We ran r²SCAN on macedonite (lead(II) titanate) and found that its average volume per atom is 13.0 Å³/atom. In the lab, it shows a volume of 12.62 Å³/atom (298 K, diffraction). When a sheet of Mo2S3Se (+0.5% biaxial strain in its plane) is calculated with SCAN, the m<sub>e</sub>* is 0.44 m₀. When W<sub>2</sub>MoGeSi<sub>5</sub> (#8) is calculated with PET-OMAD-S (machine-learned potential), the modulus of rigidity (Hill average) is 160.6 GPa, the Hill-averaged Young's modulus is 382.5 GPa, the polycrystalline Poisson's ratio ν (Hill average) is 0.191, the polycrystalline longitudinal sound velocity is 6.767 km s⁻¹, the shear sound speed (polycrystalline) is 4.182 km s⁻¹ and the Θ<sub>D</sub> (elastic) is 575.3 K. When strontium magnesium tungstate (Sr<sub>2</sub>MgWO<sub>6</sub>) (#87) is calculated with PBE, the computed direct gap E<sub>g</sub>,dir is 3.120 eV. Experimentally, it has an optical gap of 3.6 eV (at room temperature, from the onset of optical absorption).